* orthorhombic TaW6 intermetallic (#69): GFN1-xTB (tight binding) (remark: without LO-TO splitting) highest phonon wavenumber at q = 0 (without LO–TO splitting) 256 cm⁻¹
* wurtzite mercury sulfide: BLYP cell volume per atom 29.0 Å^3/atom; vs experiment: HgS (F-43m): volume 25.05 Å³/atom (diffraction)
* monoclinic AlAs6Ga6Sb (#8), at p = 4 GPa: PBEsol cell volume per atom 22.6 Å^3/atom
* platinum diselenide (PtSe2), isolated sheet, +2.4% in-plane uniaxial strain perpendicular to the shortest lattice vector: PW91 computed electronic band gap 1.31 eV
* BaPd2CSe (P4mm), -1% biaxial strain in the (100) plane: PET-MAD-S 1.6 (machine-learned potential) cell volume per atom 19.8 Å^3/atom
* hexagonal EuCo2Al9 intermetallic (#191), at p = 15 GPa: SCAN computed electronic band gap 0.00 eV
* trigonal sodium fluoride Na2F (#164): PET-OMat-S (machine-learned potential) cell volume per atom 20.4 Å^3/atom
* Pr4CoGa12 (Im-3m): PBE a 8.809 Å
* tetragonal copper titanium sulfide Cu4TiS4 (#121), -1.5% (001) biaxial strain: LDA cell volume per atom 16.2 Å^3/atom
* orthorhombic rubidium yttrium copper sulfide RbY2CuS4 (#63), fixed KY2CuS4 cell: PBEsol average nearest-neighbor distance 2.548 Å, average distance from the Rb site to its 6 nearest neighbors 3.175 Å
* rock-salt LaAs (Fm-3m), +0.5% uniaxial strain along [111]: PBEsol a 6.114 Å, density 6.215 g/cc, average nearest-neighbor distance 3.057 Å, smallest first-neighbour distance of lanthanum 3.057 Å, longest La bond length in the first coordination shell 3.057 Å, strain averaged over the two transverse directions -0.161 %; vs experiment: unstrained LaAs (Fm-3m): a = 6.167 Å
* cubic hafnium nitride (HfN) (#225), fixed TiN cell: BLYP (remark: without LO-TO splitting) highest phonon wavenumber at q = 0 (without LO–TO splitting) 646 cm⁻¹
* molybdenum tungsten sulfide MoW2S6, isolated sheet: Stillinger-Weber (force field) average in-plane Young's modulus of the sheet 114.3 N/m
* CrVS4 (P-6m2): PBEsol magnetic moment per atom 0.04 μ_B/atom
* monoclinic aluminum lutetium tantalum oxide AlLuTa2O8 (#3): MACE-MPA-0 (machine-learned potential) (remark: without LO-TO splitting) highest phonon wavenumber at q = 0 (without LO–TO splitting) 799 cm⁻¹
* monoclinic Ag2PdSn intermetallic (#6): r2SCAN density of states within about 0.2 eV of the Fermi energy 0.358 states/eV per atom
* monoclinic titanium ruthenium nickel silicide TiRu2NiSi4 (#6): r2SCAN computed electronic band gap 0.00 eV
* rhombohedral CdPbSSe (#160): vdW-DF-C09 C13 46.66 GPa, C33 121.0 GPa, C44 29.60 GPa, VRH Poisson's ratio 0.332, v_L (polycrystal) 3.638 km/s, S-wave velocity of the polycrystalline material 1.826 km/s
* PtS2Se2Zr, isolated sheet, fixed ZrSnS2Se2 cell: HSE06 computed minimum direct band gap 1.558 eV
* rhombohedral yttrium scandium aluminum nitride YScAl2N4 (#166): PET-OMat-S (machine-learned potential) cell volume per atom 10.7 Å^3/atom
* Mg3CdZn4O8 (Pm), +4.5% shear strain between [001] and [010]: r²SCAN+D3(BJ) computed electronic band gap 1.66 eV
* Heusler AlRu2Ta: r²SCAN+rVV10 bulk modulus 266 GPa
* MgZnAsCl, sheet, +1% biaxial strain in its plane: PBE+U computed minimum direct band gap 1.416 eV
* orthorhombic ORuS (#31), +1.6% (001) biaxial strain: SevenNet-l3i5 (machine-learned potential) cell volume per atom 13.3 Å^3/atom